DFT results

Task: estimate the PBEsol result for Sc2Zr2Cu (space group I4/mmm) (on the lattice of Sc2Zr2Ag).
Answer: density of states within about 0.2 eV of the Fermi level 1.360 states/eV per atom, Drude plasma energy (mean over directions) 3.544 eV, Drude plasma energy (in the basal plane) 3.833 eV, Drude plasma energy (along c) 2.879 eV, resistivity times mean free path, ρλ (mean over directions) 11.23 10⁻¹⁶ Ω m² and resistivity times mean free path, ρλ (in the basal plane) 10.06 10⁻¹⁶ Ω m²

Q: What does HISS give for Sc2GeSe (space group R-3m)?
A: The density of states within about 0.2 eV of the Fermi level is 0.094 states/eV per atom.

Task: estimate the r²SCAN+rVV10 result for ScGeSe3 (space group Cmc21) (+0.5% biaxial strain in the (010) plane) (remark: without LO-TO splitting).
Answer: top optical phonon 282 cm⁻¹

Q: What does DSH give for orthorhombic ZnSiN2 (space group Pna21) (+1.8% shear strain between [001] and [100]) (remark: doubtful: differences from other cells or methods may come from unequal k-meshes, smearings or other settings)?
A: The theoretical smallest direct gap is 5.849 eV.

Task: estimate the HSE06 result for WC-type molybdenum phosphide (+2.25% shear strain between [11-20] and [1-100]).
Answer: lowest optical phonon at the zone centre (negative if imaginary) 420.4 cm⁻¹

Q: What does r²SCAN give for CsKNa2Te2 (space group P4mm)?
A: The energy of formation is -1.21 eV per atom.

Q: What does r²SCAN give for Cs2PbZn2Se4 (space group C2/m) (on the lattice of Cs2PbZn2S4)?
A: The theoretical band gap is 1.61 eV.

Q: What does r²SCAN give for BaCaCdAs2 (space group Cmc21) (on the lattice of BaCaCdSb2)?
A: The mean distance to the nearest neighbour is 3.005 Å and the mean distance from the As site to its first shell of neighbours is 3.165 Å.

Task: estimate the r²SCAN result for Sc3Ru2Cu (space group Cmmm).
Answer: density of states within about 0.2 eV of the Fermi level 0.407 states/eV per atom, Drude plasma energy (mean over directions) 4.369 eV and resistivity times mean free path, ρλ (mean over directions) 14.51 10⁻¹⁶ Ω m²

Q: What does r²SCAN give for TlCdSbCl6 (space group P312)?
A: The lattice constant a is 6.891 Å, the lattice constant c is 6.954 Å, the density is 3.781 g/cm³ and the mean distance to the nearest neighbour is 2.711 Å.

Task: estimate the optB86b-vdW result for 1T-niobium ditelluride (space group P-3m1) (at 1 GPa).
Answer: density of states within about 0.2 eV of the Fermi level 0.683 states/eV per atom and mean Fermi velocity 4.342 10⁵ m/s

Q: What does rev-vdW-DF2 give for beta-GaSe (space group P63/mmc) (started as P63/mmc)?
A: The volume is 25.0 Å³ per atom.
When it is measured, the volume is 24.13 Å³/atom (diffraction).